Computed values

rhombohedral GeSb₂Se₂Te₂ (No. 166)
functional: DFT (r2SCAN)
unit cell dimension a: 4.153 Å
cell parameter along the c axis: 38.35 Å
density ρ: 6.341 g/cm³
mean NN distance: 2.907 Å
shortest Ge nearest-neighbour distance: 2.813 Å
longest Ge bond length in the first coordination shell: 2.813 Å

seifertite (silicon dioxide) (No. 60)
functional: DFT (LDA)
calculated min. direct gap: 5.622 eV
lab value: SiO2 (P42/mnm): optical gap = 8.75 eV (single crystal, 290 K, optical absorption threshold)